Computed values

Crystal	Space group	Theory	Result	expt.
MnRb2Te2	Ibam	r2SCAN+rVV10	max. atomic-sphere spin moment ms 4.31 μ_B	-
CoNi5Ga6	Immm	r2SCAN	max. atomic-sphere spin moment ms 1.27 μ_B	-
Sn2NpTl3Te6	C2/m	r2SCAN+rVV10	max. atomic-sphere spin moment ms 3.35 μ_B	-
Al2FeZr6H10	P-62c	r2SCAN	max. atomic-sphere spin moment ms 1.58 μ_B; average spin splitting in the highest 1 eV of occupied states 0.013 eV; average spin splitting in the lowest 1 eV of unoccupied states 0.013 eV; maximal spin polarization P of the charge current 0.0 %; energy change from the most favourable altermagnetic order to the most favourable competing order 0.7 meV per magnetic atom	-
BaFe2P2O8	P1	r2SCAN+U	max. atomic-sphere spin moment ms 3.47 μ_B	BaFe2P2O8 (R-3): ordered moment 5 μB (for Fe, powder neutron diffraction)
Fe3Ti2Sb2	R3m	r2SCAN	max. atomic-sphere spin moment ms 1.53 μ_B	-
MnPd3Cu2	Cmmm	r2SCAN	max. atomic-sphere spin moment ms 4.10 μ_B	-
Rh2BaF12	P-1	r2SCAN+rVV10	max. atomic-sphere spin moment ms 0.94 μ_B	-
K2Mn(SeO4)2·2H2O	P-1	r2SCAN+U	max. atomic-sphere spin moment ms 4.27 μ_B	-
Sn3VLa	P63/mmc	r2SCAN	max. atomic-sphere spin moment ms 2.01 μ_B; average spin splitting in the highest 1 eV of occupied states 0.053 eV; average spin splitting in the lowest 1 eV of unoccupied states 0.050 eV; maximal spin polarization P of the charge current 0.0 %; energy change from the most favourable altermagnetic order to the most favourable competing order 74 meV per magnetic atom	-
NpMgRa2O6	Fm-3m	r2SCAN+U	max. atomic-sphere spin moment ms 1.06 μ_B	-
CuZrF6	P-1	r2SCAN	max. atomic-sphere spin moment ms 0.81 μ_B	-